Task: estimate the PET-MAD-S 1.6 (machine-learned potential) result for AuCu3Sn4 (space group C2) (-1% biaxial strain in the (001) plane).
Answer: volume 19.6 Å³/atom

Task: estimate the r2SCAN+SOC result for TaC (space group P63mc) (remark: doubtful: it includes the strain energy of another functional's geometry).
Answer: ΔE_f -0.23 eV per atom
In the lab, TaC (Fm-3m) shows a formation enthalpy of -144.1 kJ/mol, or -0.7467 eV/atom (compiled thermochemical value).

Q: What does SCAN give for rhombohedral RuCo2Ni2Si10 (space group R3m)?
A: The volume is 13.0 Å³/atom.

Task: estimate the PBEsol+D3 result for monoclinic Mg2CdZnO4 (space group Pm).
Answer: electron band mass 0.24 m₀